Relaxed structures from a DFT study of W on Sb's site in Sb2S3 (Pnma)

They can include metastable forms and reference structures, such as a clean host or a free molecule. Learned potentials proposed many of the starting structures, and made any amorphous part.

A periodic cell (S72Sb47W, charge +3), relaxed in r2SCAN+rVV10 with forces of up to 0.10 eV/Å left:
120
Lattice="0 11.4668 -11.2231 0 -11.4668 -11.2231 -11.522 0 -11.2231" pbc="T T T"
Sb -11.507 3.139 -29.464
Sb -9.633 -1.152 -28.074
S -11.514 1.488 -26.954
S -7.688 1.454 -27
S -7.657 -2.237 -26.426
S -11.52 -2.298 -26.339
Sb -9.579 2.569 -25.698
S -9.58 -5.186 -25.607
S -9.71 6.209 -25.45
S -9.615 0.524 -24.209
S -5.812 0.525 -24.229
Sb -9.595 -3.193 -24.021
Sb -5.801 -3.232 -23.969
S -11.406 -8.066 -23.62
S -11.493 3.479 -23.394
S -7.664 3.459 -23.405
S -11.473 -4.307 -22.779
S -7.705 -4.319 -22.741
S -7.745 7.228 -22.727
Sb -7.685 1.135 -22.517
Sb -3.873 1.227 -22.528
Sb -5.563 4.529 -21.792
S -10.506 10.753 -21.815
Sb -9.438 4.61 -21.672
Sb -9.525 -6.846 -21.646
S -9.581 -1.425 -21.412
S -5.842 -1.439 -21.363
S -2.285 -1.444 -21.339
S -1.591 1.966 -21.048
S -9.731 -9.215 -20.936
S -5.593 2.2 -20.841
S -9.558 2.361 -20.612
Sb -0.198 -2.205 -20.248
Sb -11.479 -2.559 -20.136
Sb -4.032 -2.639 -20.055
Sb -7.737 -2.525 -20.116
S -3.627 5.014 -20.007
S -7.478 5.157 -19.972
S -11.521 -6.348 -19.925
S -7.745 -6.28 -19.909
S -11.483 5.279 -19.855
Sb -7.495 8.977 -19.924
S -3.811 -6.27 -19.845
S -7.795 11.083 -18.687
S -11.448 -0.544 -18.59
Sb -11.394 3.127 -18.61
S -7.719 -0.562 -18.521
S -3.97 -0.608 -18.502
S -0.147 -0.396 -18.515
Sb -7.738 -8.314 -18.365
Sb -7.551 3.155 -18.423
Sb -3.73 3.033 -18.202
S -5.878 8.149 -18.135
S -9.626 8.054 -17.864
S -1.958 -3.443 -17.829
S -9.611 -3.501 -17.708
S -5.873 -3.508 -17.676
S -5.827 -7.245 -17.168
S -9.447 4.244 -17.214
S -5.596 4.291 -17.192
S -1.926 -7.301 -17.096
S -9.641 -7.154 -17.087
S -1.884 4.312 -17.074
Sb -5.746 10.351 -16.916
Sb -9.626 -1.203 -16.796
Sb -1.971 -1.197 -16.776
Sb -5.786 -1.223 -16.75
Sb -0.077 -4.539 -16.154
Sb -7.822 6.94 -16.13
Sb -3.896 -4.609 -16.024
Sb -7.706 -4.626 -15.944
Sb -3.86 6.861 -15.935
S -11.422 1.419 -15.846
S -7.609 1.467 -15.757
S -3.81 -10.082 -15.727
S -3.784 1.487 -15.749
S -3.975 9.234 -15.246
S -3.872 -2.352 -15.024
Sb -1.834 -8.742 -14.926
S -7.737 -2.389 -14.891
Sb -9.534 2.644 -14.659
Sb -5.737 -8.893 -14.552
Sb -5.722 2.569 -14.427
Sb -1.88 2.596 -14.423
S -1.891 -5.226 -14.34
S -5.796 6.255 -14.314
S -2.061 6.275 -14.269
S -5.746 -5.299 -14.234
S -5.715 0.521 -12.972
S -9.62 0.695 -13.006
S -1.558 -10.951 -12.877
Sb -9.663 -3.175 -12.877
S -1.903 0.551 -12.95
Sb -1.901 -3.216 -12.796
Sb -5.78 -3.246 -12.744
Sb -2.019 8.292 -12.686
S -3.777 -8.026 -12.35
S -7.603 3.476 -12.2
S -3.832 3.442 -12.145
W -0.004 -10.15 -11.535
S -3.751 -4.339 -11.494
S -0.148 7.237 -11.483
S -3.939 7.136 -11.441
Sb -3.896 1.141 -11.23
Sb -7.778 1.22 -11.196
Sb -0.012 1.205 -11.212
Sb -5.71 4.535 -10.464
Sb -1.806 -7.038 -10.425
Sb -1.825 4.62 -10.362
S -1.809 -1.438 -10.192
S -5.651 -1.498 -10.141
S -5.779 2.283 -9.417
S -1.861 2.337 -9.369
Sb -3.715 -2.577 -8.942
S -3.753 -0.512 -7.432
Sb -3.893 3.108 -7.276
S -1.873 -3.443 -6.622
Sb -1.931 -1.173 -5.683
Sb -0.012 -4.524 -4.85
S -0.057 -2.312 -3.773

A periodic cell (S72Sb47W, charge +1, atomic moments summing to 1.6 μB), relaxed in r2SCAN+rVV10:
120
Lattice="0 11.4668 -11.2231 0 -11.4668 -11.2231 -11.522 0 -11.2231" pbc="T T T"
Sb -11.501 3.192 -29.588
Sb -9.714 -1.152 -28.017
S -11.514 1.467 -26.972
S -7.673 1.463 -26.996
S -7.701 -2.257 -26.366
Sb -9.581 2.545 -25.697
S -9.623 -5.18 -25.556
S -9.731 6.227 -25.482
S -9.586 0.519 -24.197
S -5.755 0.478 -24.208
Sb -9.643 -3.171 -23.988
Sb -5.829 -3.229 -23.974
S -11.431 -8.012 -23.517
S -7.638 3.433 -23.446
S -11.491 3.46 -23.422
S -7.736 -4.311 -22.732
S -7.817 7.269 -22.721
W -11.393 -10.208 -22.57
Sb -7.6 1.165 -22.465
Sb -11.474 1.194 -22.447
Sb -3.697 1.151 -22.439
S -10.505 10.629 -21.806
Sb -9.54 -6.896 -21.727
Sb -5.618 4.532 -21.703
Sb -9.51 4.589 -21.663
S -9.629 -1.438 -21.386
S -5.87 -1.461 -21.333
S -2.259 -1.458 -21.322
S -1.631 2.095 -20.98
S -9.717 -9.24 -20.914
S -9.555 2.331 -20.665
S -5.678 2.263 -20.717
Sb -0.205 -2.276 -20.178
Sb -7.771 -2.555 -20.095
S -11.5 -6.304 -19.976
Sb -4.042 -2.638 -20.048
S -3.687 5.081 -19.994
S -7.724 -6.317 -19.94
S -3.804 -6.26 -19.878
S -7.581 5.225 -19.945
S -11.487 5.254 -19.909
Sb -7.553 8.971 -19.879
S -7.846 11.072 -18.635
S -7.762 -0.564 -18.532
S -3.974 -0.601 -18.511
S -0.164 -0.429 -18.497
Sb -3.779 3.136 -18.369
Sb -11.47 3.208 -18.434
Sb -7.622 3.192 -18.448
Sb -7.685 -8.304 -18.35
S -5.932 8.146 -18.097
S -2.003 -3.453 -17.774
S -9.685 8.043 -17.792
S -9.668 -3.474 -17.738
S -5.89 -3.489 -17.706
S -9.525 4.314 -17.181
S -5.662 4.262 -17.179
S -9.619 -7.158 -17.121
S -5.784 -7.21 -17.149
S -1.895 -7.235 -17.088
S -1.89 4.299 -17.127
Sb -5.812 10.354 -16.876
Sb -9.69 -1.183 -16.782
Sb -5.856 -1.203 -16.767
Sb -2.049 -1.188 -16.754
Sb -0.142 -4.548 -16.102
Sb -7.862 6.92 -16.076
Sb -7.748 -4.618 -15.96
Sb -3.935 -4.602 -16.001
Sb -3.89 6.847 -15.938
S -3.799 1.434 -15.76
S -11.427 1.458 -15.795
S -7.643 1.455 -15.768
S -3.77 -10.079 -15.699
S -4.006 9.214 -15.224
S -0.052 -2.299 -15.061
S -7.78 -2.351 -14.963
S -3.925 -2.334 -15.017
Sb -1.827 -8.939 -14.553
Sb -9.533 2.639 -14.56
Sb -5.72 -8.96 -14.455
Sb -5.722 2.527 -14.496
Sb -1.895 2.546 -14.469
S -1.973 -5.227 -14.291
S -5.816 6.238 -14.287
S -2.071 6.289 -14.28
S -5.821 -5.25 -14.225
S -5.722 0.509 -12.975
S -1.894 0.529 -12.954
S -9.616 0.661 -12.981
Sb -9.712 -3.158 -12.879
S -1.642 -10.897 -12.835
Sb -1.976 -3.195 -12.781
Sb -5.85 -3.194 -12.722
Sb -2.036 8.311 -12.69
S -3.784 -8.069 -12.262
S -7.604 3.448 -12.205
S -3.824 3.437 -12.175
S -3.862 -4.299 -11.491
S -0.017 -4.286 -11.538
S -3.936 7.15 -11.454
S -0.148 7.232 -11.512
Sb -7.682 1.159 -11.265
Sb -3.817 1.173 -11.198
Sb -1.769 -6.967 -10.581
Sb -5.716 4.526 -10.439
Sb -1.861 4.577 -10.413
S -1.883 -1.432 -10.173
S -5.731 -1.49 -10.103
S -5.749 2.271 -9.433
S -1.889 2.308 -9.421
Sb -3.78 -2.567 -8.919
Sb -0.015 -2.55 -8.886
S -3.826 -0.509 -7.405
S 0 -0.523 -7.363
Sb -3.822 3.169 -7.204
S -1.941 -3.435 -6.613
Sb -1.982 -1.156 -5.666
Sb -0.052 -4.525 -4.885
S -0.1 -2.305 -3.809

A periodic cell (S72Sb47W, charge -1, atomic moments summing to 1.6 μB), relaxed in r2SCAN+rVV10:
120
Lattice="0 11.4668 -11.2231 0 -11.4668 -11.2231 -11.522 0 -11.2231" pbc="T T T"
S -11.434 -0.496 -29.737
Sb -9.652 -1.146 -27.971
S -7.732 1.464 -26.973
S -7.708 -2.376 -26.101
Sb -9.625 2.531 -25.663
S -9.698 6.226 -25.503
S -9.701 -5.238 -25.443
S -9.634 0.503 -24.169
S -5.799 0.459 -24.201
Sb -9.688 -3.198 -23.986
Sb -5.824 -3.214 -23.981
S -11.49 -7.943 -23.564
S -7.68 3.405 -23.421
S -7.761 -4.282 -22.695
S -7.814 7.246 -22.701
W -11.404 -10.153 -22.595
Sb -7.598 1.14 -22.428
Sb -3.65 1.076 -22.431
Sb -11.518 1.162 -22.429
S -10.637 10.647 -22.063
Sb -9.592 -6.871 -21.758
Sb -5.652 4.506 -21.7
Sb -9.567 4.571 -21.624
S -5.919 -1.453 -21.364
S -2.256 -1.44 -21.434
S -9.735 -1.451 -21.324
S -9.764 -9.225 -20.955
S -1.648 2.103 -21.003
S -5.73 2.253 -20.678
S -9.609 2.306 -20.634
Sb -3.977 -2.606 -20.212
Sb -11.105 9.124 -20.184
Sb -7.814 -2.549 -20.092
S -3.726 5.081 -19.995
S -7.775 -6.347 -19.948
S -3.864 -6.269 -19.88
S -7.646 5.22 -19.93
Sb -7.965 8.804 -19.923
S -3.914 -0.589 -18.573
S -7.761 -0.517 -18.577
Sb -7.657 3.176 -18.466
S -7.802 10.874 -18.517
Sb -3.8 3.148 -18.363
Sb -0.013 3.189 -18.362
Sb -7.74 -8.325 -18.331
S -5.88 -3.456 -17.758
S -1.957 -3.502 -17.779
S -9.703 -3.423 -17.807
S -5.833 7.96 -17.668
S -9.603 7.985 -17.626
S -9.585 4.306 -17.2
S -5.687 4.272 -17.187
S -9.657 -7.157 -17.127
S -5.849 -7.208 -17.15
S -1.968 -7.213 -17.113
S -1.905 4.312 -17.126
Sb -5.839 -1.15 -16.87
Sb -9.701 -1.184 -16.79
Sb -2.025 -1.247 -16.815
Sb -5.809 10.226 -16.73
Sb -7.755 -4.541 -16.054
Sb -3.935 -4.549 -16.056
Sb -0.151 -4.585 -15.99
Sb -7.768 6.865 -15.953
Sb -3.914 6.882 -15.922
S -3.822 1.443 -15.763
S -11.502 1.514 -15.787
S -7.676 1.494 -15.784
S -3.828 -10.052 -15.683
S -0.025 1.462 -15.738
S -3.907 -2.27 -15.091
S -7.794 -2.283 -15.047
S -0.1 -2.33 -14.991
S -3.912 9.183 -14.99
Sb -9.581 2.717 -14.613
Sb -1.906 -8.872 -14.536
Sb -5.745 2.554 -14.518
Sb -5.77 -8.963 -14.415
Sb -1.925 2.541 -14.443
S -5.857 -5.166 -14.277
S -2.054 -5.218 -14.255
S -5.767 6.184 -14.18
S -1.966 6.311 -14.194
S -9.656 0.732 -13.058
S -5.769 0.53 -13
S -1.698 -10.855 -12.88
Sb -9.703 -3.184 -12.885
S -1.94 0.514 -12.942
Sb -5.884 -3.16 -12.687
Sb -2.033 -3.175 -12.741
Sb -1.973 8.395 -12.521
S -3.841 -8.071 -12.242
S -3.866 3.43 -12.178
S -0.021 3.43 -12.172
S -7.645 3.472 -12.227
S -3.958 -4.292 -11.467
S -0.14 -4.261 -11.466
S -3.869 7.137 -11.429
S -0.01 7.222 -11.443
Sb -7.74 1.156 -11.325
Sb -3.883 1.165 -11.181
Sb -1.808 -6.949 -10.611
Sb -5.778 4.535 -10.454
Sb -1.93 4.573 -10.412
S -5.961 -1.461 -10.093
S -2.078 -1.452 -10.103
S -5.812 2.272 -9.466
S -1.959 2.301 -9.415
Sb -4.048 -2.547 -8.905
S -0.014 -6.311 -8.763
Sb -0.141 -2.55 -8.828
S -0.02 5.235 -8.68
S -3.98 -0.55 -7.304
S -0.121 -0.509 -7.338
Sb -3.882 3.164 -7.2
Sb -0.007 3.192 -7.193
S -2.025 -3.45 -6.54
Sb -2.024 -1.179 -5.601
Sb -0.159 -4.555 -4.745
S -0.071 -2.261 -3.812

A periodic cell (S72Sb47W, charge -2, atomic moments summing to 2.4 μB), relaxed in r2SCAN+rVV10:
120
Lattice="0 11.4668 -11.2231 0 -11.4668 -11.2231 -11.522 0 -11.2231" pbc="T T T"
S -11.4 -0.562 -29.729
Sb -9.622 -1.161 -27.983
S -7.74 1.448 -26.98
S -7.672 -2.408 -26.058
Sb -9.624 2.517 -25.666
S -9.673 6.27 -25.48
S -9.684 -5.257 -25.408
S -5.805 0.445 -24.203
S -9.637 0.493 -24.164
Sb -9.664 -3.195 -23.984
Sb -5.802 -3.212 -23.982
S -11.511 -7.916 -23.554
S -7.681 3.395 -23.424
S -7.727 -4.271 -22.687
S -11.508 7.202 -22.68
S -7.832 7.293 -22.671
W -11.421 -10.14 -22.584
Sb -7.598 1.134 -22.433
Sb -3.627 1.058 -22.431
S -10.454 10.617 -22
Sb -9.624 -6.865 -21.821
Sb -5.657 4.5 -21.692
Sb -9.587 4.558 -21.634
S -2.207 -1.421 -21.443
S -9.706 -1.455 -21.309
S -5.879 -1.448 -21.342
S -9.75 -9.213 -20.966
S -1.664 2.118 -20.999
S -5.745 2.256 -20.664
S -9.614 2.299 -20.635
Sb -3.928 -2.594 -20.203
Sb -11.051 9.051 -20.229
Sb -7.783 -2.548 -20.069
S -7.766 -6.339 -19.954
S -3.746 5.086 -19.988
S -3.882 -6.276 -19.887
S -7.663 5.216 -19.93
Sb -7.977 8.703 -19.879
S -3.857 -0.577 -18.568
S -7.728 -0.508 -18.57
Sb -7.661 3.175 -18.463
S -7.791 10.825 -18.534
Sb -7.732 -8.31 -18.355
Sb -3.804 3.148 -18.366
Sb -0.008 3.193 -18.381
S -9.684 -3.406 -17.812
S -5.844 -3.449 -17.756
S -1.935 -3.526 -17.747
S -9.559 7.944 -17.585
S -5.811 7.926 -17.629
S -9.594 4.302 -17.193
S -5.693 4.268 -17.183
S -9.652 -7.153 -17.142
S -5.843 -7.212 -17.142
S -1.975 -7.193 -17.131
S -1.899 4.311 -17.14
Sb -5.804 -1.154 -16.855
Sb -1.986 -1.253 -16.819
Sb -9.676 -1.172 -16.788
Sb -5.783 10.21 -16.731
Sb -3.932 -4.538 -16.051
Sb -7.755 -4.534 -16.004
Sb -0.141 -4.614 -15.948
Sb -7.734 6.836 -15.917
Sb -3.879 6.869 -15.91
S -3.82 1.447 -15.767
S -11.516 1.512 -15.78
S -7.679 1.488 -15.781
S -3.844 -10.066 -15.688
S -0.016 1.447 -15.742
S -3.893 -2.267 -15.074
S -7.77 -2.248 -15.057
S -0.076 -2.353 -14.967
S -3.883 9.177 -14.987
Sb -9.587 2.701 -14.614
Sb -1.926 -8.904 -14.491
Sb -5.748 2.54 -14.494
Sb -5.781 -8.984 -14.423
Sb -1.922 2.521 -14.44
S -5.866 -5.144 -14.25
S -2.053 -5.23 -14.232
S -1.926 6.315 -14.183
S -5.715 6.169 -14.148
S -9.674 0.719 -13.057
S -5.772 0.513 -13.003
S -1.707 -10.899 -12.884
S -1.937 0.497 -12.944
Sb -9.72 -3.099 -12.832
Sb -2.013 -3.175 -12.741
Sb -5.881 -3.123 -12.643
Sb -1.954 8.422 -12.493
S -3.848 -8.084 -12.242
S -3.87 3.41 -12.191
S -0.029 3.415 -12.171
S -7.659 3.46 -12.238
S -3.954 -4.29 -11.466
S -0.126 -4.256 -11.455
S -3.825 7.145 -11.407
Sb -7.822 1.144 -11.297
Sb -3.929 1.143 -11.198
Sb -0.01 1.15 -11.198
Sb -1.827 -6.938 -10.629
Sb -5.818 4.531 -10.445
Sb -1.961 4.555 -10.412
S -5.926 -1.473 -10.099
S -2.065 -1.454 -10.093
S -5.816 2.265 -9.464
S -1.963 2.29 -9.411
Sb -4.034 -2.562 -8.919
S -0.017 -6.317 -8.784
Sb -0.119 -2.549 -8.814
S -0.021 5.231 -8.692
S -3.982 -0.567 -7.301
S -0.114 -0.503 -7.339
Sb -3.882 3.161 -7.194
Sb -0.029 3.198 -7.189
S -2.005 -3.453 -6.532
Sb -2.007 -1.183 -5.59
Sb -0.124 -4.556 -4.719
S -0.054 -2.245 -3.819

A periodic cell (S72Sb47W, atomic moments summing to 2.4 μB), relaxed in r2SCAN+rVV10:
120
Lattice="0 11.4668 -11.2231 0 -11.4668 -11.2231 -11.522 0 -11.2231" pbc="T T T"
Sb -11.511 3.211 -29.623
Sb -9.763 -1.152 -28.037
S -7.7 1.463 -27.004
S -7.725 -2.245 -26.385
Sb -9.603 2.541 -25.705
S -9.636 -5.184 -25.568
S -9.767 6.264 -25.488
S -9.609 0.522 -24.203
S -5.769 0.48 -24.212
Sb -9.655 -3.161 -24.022
Sb -5.856 -3.211 -24.01
S -11.466 -7.99 -23.519
S -7.662 3.435 -23.454
S -11.516 3.465 -23.434
S -7.747 -4.301 -22.758
S -7.877 7.301 -22.723
W -11.369 -10.189 -22.5
Sb -11.485 1.199 -22.46
Sb -7.594 1.173 -22.467
Sb -3.647 1.136 -22.45
Sb -9.593 -6.878 -21.792
Sb -5.653 4.537 -21.686
Sb -9.539 4.582 -21.684
S -10.407 10.53 -21.739
S -2.262 -1.458 -21.362
S -9.643 -1.432 -21.396
S -5.887 -1.45 -21.342
S -1.648 2.132 -20.968
S -9.702 -9.215 -20.913
S -9.583 2.333 -20.675
S -5.721 2.277 -20.702
Sb -0.204 -2.339 -20.251
Sb -4.053 -2.622 -20.071
Sb -7.789 -2.546 -20.11
S -11.515 -6.287 -20.006
S -7.732 -6.288 -19.961
S -3.725 5.097 -19.997
S -7.624 5.242 -19.952
S -3.843 -6.243 -19.907
S -11.509 5.261 -19.937
Sb -7.619 9.024 -19.927
S -7.886 11.105 -18.636
S -7.769 -0.557 -18.543
S -3.983 -0.594 -18.528
S -0.199 -0.483 -18.524
Sb -7.654 3.199 -18.474
Sb -7.696 -8.258 -18.385
Sb -3.801 3.145 -18.389
Sb -11.508 3.233 -18.436
S -5.984 8.178 -18.129
S -9.714 8.046 -17.819
S -9.69 -3.454 -17.747
S -5.901 -3.487 -17.716
S -2.056 -3.48 -17.744
S -9.558 4.322 -17.186
S -5.694 4.257 -17.192
S -1.907 4.306 -17.155
S -5.796 -7.196 -17.144
S -1.92 -7.177 -17.133
S -9.637 -7.141 -17.141
Sb -5.857 10.382 -16.901
Sb -9.716 -1.159 -16.798
Sb -5.88 -1.208 -16.77
Sb -2.066 -1.187 -16.785
Sb -0.177 -4.558 -16.101
Sb -7.902 6.943 -16.11
Sb -3.975 -4.591 -16.01
Sb -3.918 6.858 -15.982
Sb -7.788 -4.611 -15.939
S -3.813 1.44 -15.778
S -11.478 1.467 -15.785
S -7.668 1.453 -15.778
S -0.004 1.469 -15.771
S -3.802 -10.081 -15.701
S -4.026 9.22 -15.255
S -0.081 -2.303 -15.069
S -7.802 -2.326 -14.974
S -3.96 -2.336 -14.997
Sb -9.572 2.617 -14.561
Sb -5.744 -8.974 -14.474
Sb -1.864 -8.961 -14.463
Sb -5.745 2.532 -14.512
Sb -1.915 2.545 -14.488
S -1.992 -5.222 -14.291
S -5.832 6.257 -14.324
S -2.106 6.297 -14.316
S -5.88 -5.25 -14.209
S -5.739 0.518 -12.993
S -1.907 0.534 -12.969
S -9.638 0.652 -12.966
S -1.659 -10.931 -12.831
Sb -2.004 -3.185 -12.787
Sb -9.77 -3.101 -12.836
Sb -5.888 -3.181 -12.745
Sb -2.073 8.32 -12.722
S -3.805 -8.068 -12.253
S -7.633 3.446 -12.235
S -3.843 3.441 -12.205
S -0.188 7.208 -11.553
S -3.898 -4.28 -11.503
S -0.022 -4.271 -11.549
S -3.965 7.158 -11.486
Sb -7.711 1.163 -11.271
Sb -3.844 1.188 -11.216
Sb -1.795 -6.942 -10.621
Sb -5.766 4.547 -10.448
Sb -1.895 4.579 -10.429
S -1.906 -1.422 -10.176
S -5.767 -1.461 -10.123
S -5.766 2.292 -9.447
S -1.92 2.316 -9.434
Sb -3.818 -2.542 -8.918
Sb -0.038 -2.537 -8.888
S -3.869 -0.48 -7.423
S -0.019 -0.499 -7.379
Sb -3.835 3.199 -7.206
S -1.966 -3.41 -6.65
Sb -2.019 -1.138 -5.68
Sb -0.065 -4.514 -4.891
S -0.139 -2.277 -3.845

A periodic cell (S72Sb47W, charge +2, atomic moments summing to 0.8 μB), relaxed in r2SCAN+rVV10 with forces of up to 0.10 eV/Å left:
120
Lattice="0 11.4668 -11.2231 0 -11.4668 -11.2231 -11.522 0 -11.2231" pbc="T T T"
Sb -9.666 -1.16 -28.063
S -7.715 1.443 -26.993
S -7.679 -2.242 -26.411
Sb -9.613 2.548 -25.713
S -9.596 -5.196 -25.585
S -9.732 6.206 -25.467
S -9.632 0.521 -24.196
S -5.823 0.503 -24.216
Sb -9.616 -3.195 -24.011
Sb -5.819 -3.234 -23.966
S -11.421 -8.042 -23.575
S -7.696 3.449 -23.408
S -11.501 3.481 -23.364
S -11.498 -4.305 -22.772
W -11.501 -10.242 -22.73
S -7.718 -4.326 -22.737
S -7.794 7.238 -22.725
Sb -7.676 1.131 -22.523
Sb -3.817 1.23 -22.476
S -10.494 10.663 -21.824
Sb -9.571 -6.899 -21.72
Sb -5.598 4.543 -21.735
Sb -9.476 4.584 -21.679
S -5.856 -1.451 -21.352
S -9.601 -1.437 -21.396
S -2.28 -1.451 -21.332
S -1.61 2.052 -21.077
S -9.74 -9.254 -20.936
S -5.608 2.207 -20.818
S -9.575 2.35 -20.6
Sb -0.201 -2.242 -20.228
Sb -11.509 -2.564 -20.115
Sb -4.038 -2.642 -20.054
Sb -7.753 -2.542 -20.11
S -3.659 5.037 -20.028
S -7.49 5.157 -19.965
S -7.761 -6.315 -19.931
S -11.513 5.276 -19.855
Sb -7.533 8.964 -19.915
S -3.839 -6.282 -19.833
S -7.835 11.068 -18.673
S -11.477 -0.534 -18.592
Sb -11.396 3.147 -18.575
S -7.731 -0.571 -18.518
S -3.976 -0.615 -18.503
S -0.167 -0.421 -18.511
Sb -7.744 -8.308 -18.371
Sb -7.57 3.154 -18.401
Sb -3.755 3.111 -18.341
Sb -0.005 3.178 -18.344
S -5.91 8.143 -18.123
S -1.99 -3.469 -17.791
S -9.66 8.04 -17.84
S -9.639 -3.49 -17.72
S -5.88 -3.512 -17.679
S -9.461 4.278 -17.227
S -5.615 4.268 -17.173
S -1.944 -7.298 -17.069
S -9.665 -7.163 -17.112
S -5.84 -7.249 -17.139
S -1.896 4.307 -17.12
Sb -5.775 10.344 -16.902
Sb -9.648 -1.197 -16.783
Sb -5.814 -1.222 -16.752
Sb -2.001 -1.206 -16.767
Sb -0.106 -4.549 -16.128
Sb -7.846 6.934 -16.115
Sb -7.726 -4.631 -15.95
Sb -3.927 -4.612 -16.01
Sb -3.883 6.853 -15.942
S -3.784 1.436 -15.75
S -11.415 1.453 -15.822
S -7.619 1.461 -15.752
S -3.826 -10.088 -15.708
S -0.011 1.452 -15.743
S -3.993 9.227 -15.246
S -0.028 -2.31 -15.089
S -3.898 -2.359 -15.002
Sb -1.838 -8.773 -14.853
S -7.768 -2.377 -14.925
Sb -9.53 2.669 -14.583
Sb -5.762 -8.927 -14.515
Sb -5.709 2.529 -14.458
Sb -1.904 2.554 -14.469
S -1.926 -5.235 -14.313
S -5.81 6.25 -14.311
S -2.078 6.274 -14.28
S -5.797 -5.285 -14.221
S -5.715 0.5 -12.96
S -9.622 0.686 -12.998
S -1.567 -10.98 -12.876
Sb -9.699 -3.177 -12.874
S -1.901 0.54 -12.937
Sb -1.944 -3.211 -12.79
Sb -5.825 -3.222 -12.738
Sb -2.033 8.288 -12.689
S -3.778 -8.04 -12.348
S -7.607 3.439 -12.207
S -3.831 3.434 -12.136
S -3.822 -4.315 -11.495
S -0.16 7.216 -11.499
S -3.947 7.131 -11.447
Sb -3.877 1.144 -11.224
Sb -7.744 1.187 -11.193
Sb -0.014 1.203 -11.193
Sb -1.784 -6.978 -10.623
Sb -5.733 4.522 -10.439
Sb -1.856 4.597 -10.363
S -1.843 -1.449 -10.181
S -5.697 -1.502 -10.122
S -5.795 2.26 -9.418
S -1.884 2.325 -9.359
Sb -3.747 -2.579 -8.93
S -0.001 -6.337 -8.771
S -3.792 -0.511 -7.428
Sb -3.899 3.113 -7.225
S -1.905 -3.435 -6.632
Sb -1.952 -1.163 -5.689
Sb -0.03 -4.534 -4.864
S -0.085 -2.312 -3.797

A periodic cell (S36Sb23W, charge +3), relaxed in r2SCAN+rVV10 with forces of up to 0.17 eV/Å left:
60
Lattice="0 0 -11.2231 0 -11.4668 0 -11.522 0 0" pbc="T T T"
Sb -3.803 -10.243 -11.221
Sb -5.79 -6.913 -10.583
Sb -2.037 -6.756 -10.407
Sb -9.557 -6.748 -10.358
S -9.62 -1.389 -10.189
S -5.786 -1.41 -10.223
S -1.944 -1.408 -10.18
S -9.855 -9.242 -9.812
S -1.629 -9.229 -9.786
S -5.792 -9.215 -9.552
Sb -7.699 -2.505 -8.956
Sb -0.006 -2.524 -8.961
Sb -3.85 -2.519 -8.943
S -3.797 -6.367 -8.673
S -7.755 -6.346 -8.673
S -11.511 -6.234 -8.638
S -11.52 -0.548 -7.359
S -7.678 -0.539 -7.362
S -3.858 -0.545 -7.363
Sb -11.5 -8.351 -7.262
Sb -3.848 -8.456 -7.156
Sb -7.656 -8.428 -7.158
S -9.575 -3.478 -6.604
S -5.758 -3.478 -6.591
S -1.933 -3.478 -6.622
S -5.744 -7.258 -6.041
S -9.578 -7.273 -5.885
S -1.905 -7.297 -5.907
Sb -9.615 -1.217 -5.652
Sb -5.762 -1.22 -5.617
Sb -1.927 -1.226 -5.64
Sb -7.672 -4.554 -4.863
Sb -3.819 -4.555 -4.876
Sb -11.507 -4.549 -4.838
S -0.005 -10.064 -4.638
S -3.838 -10.023 -4.559
S -7.678 -10.01 -4.509
S -0.002 -2.298 -3.857
S -7.639 -2.336 -3.804
S -3.857 -2.326 -3.839
Sb -9.629 -8.782 -3.573
Sb -1.907 -8.799 -3.587
Sb -5.76 -8.861 -3.206
S -5.736 -5.303 -3.112
S -9.6 -5.203 -3.1
S -1.899 -5.208 -3.101
S -5.72 -10.91 -1.739
S -9.889 -10.702 -1.605
S -1.663 -10.702 -1.577
Sb -5.747 -3.313 -1.617
Sb -9.579 -3.186 -1.575
Sb -1.901 -3.202 -1.559
S -0.001 -7.733 -1.337
S -7.643 -7.953 -1.017
S -3.858 -7.95 -0.969
W -11.511 -9.644 -0.348
S -3.755 -4.366 -0.259
S -11.487 -4.265 -0.274
S -7.696 -4.342 -0.279
Sb -7.655 -10.232 -0.023
